ordered In₁.₅Ga₀.₅S₃ [No. 146], +3% (0001) biaxial strain, out-of-plane dimension fixed by HSEsol -> calculated E_g^dir 0.985 eV
ordered Sn₀.₂₅Ge₀.₇₅ [No. 156], +0.5% [0001] uniaxial strain by GFN1-xTB (tight binding) -> ΔE vs. the undeformed cell 0.169 meV atom⁻¹, applied uniaxial stress (σ > 0 for tension) 0.389 GPa
CaLi₂SiO₄ [No. 121], under 2.5 GPa by SCAN -> hole effective mass (harmonic mean over directions) 2.027 m0
ordered AlAs₀.₂₅Sb₀.₇₅ [No. 38] by PET-MAD-S 1.6 (machine-learned potential) (remark: without LO-TO splitting) -> top zone-centre optical mode 346 1/cm
Ga₃PAs₂ [No. 156] by r2SCAN+D3(BJ) -> mean atomic volume 21.8 Å³ per atom
Ni₅Fe₄Mn [No. 10] by PBEsol -> magnetic moment 1.46 μB per atom
NiO [R-3m] by PBEsol -> B_0 224 GPa [observed: bulk modulus 170.99 GPa (trigonal, single crystal, 296 K, isothermal, Hill average, ultrasonic pulse)]
ordered GaP₀.₂₅As₀.₂₅Sb₀.₅ [No. 156] by PBEsol -> min. optical phonon freq. at Γ (imag. as negative) 33.95 1/cm
K2Au4CdS4 [Ibam] by PBE -> unit-cell edge length a 7.086 Å, b-axis length 10.90 Å, lattice parameter c 14.83 Å, ρ_calc 6.414 g/cm³, average nearest-neighbor distance 2.537 Å, distance from sulfur to the closest atom in its first coordination shell 2.327 Å [observed: a = 6.973, b = 10.568, c = 14.69 Å (diffraction, on the paper's own axes)]
ordered Sn₀.₅Si₀.₅O₂ [No. 65], ε_biax = -3% in the (100) plane by PBEsol -> unit-cell edge length a 6.368 Å, b-axis length 6.243 Å, lattice parameter c 2.868 Å, ρ_calc 6.138 g/cm³, average nearest-neighbor distance 1.826 Å, distance from oxygen to the closest atom in its first coordination shell 1.773 Å
CdPbS₂ [No. 156] by PBEsol -> mean atomic volume 29.1 Å³ per atom
V₃Mn₄HgO₁₂ [No. 148] by r2SCAN -> magnetic moment 1.05 μB per atom
CdCoO2 [Pmmm] by PBE -> mean density of states in a window of roughly ±0.4 eV centred on E_F 0.495 states/eV per atom, maximum site-projected spin moment 2.503 Bohr magnetons
Ga₄PtRhLi₂ [No. 166] by optB88-vdW -> calculated E_g 0.00 eV
MgZn3O4 [Pm] by PBE -> average electron effective mass 0.21 m0
RePdAs [P-62m] by PBE -> mean atomic volume 15.1 Å³ per atom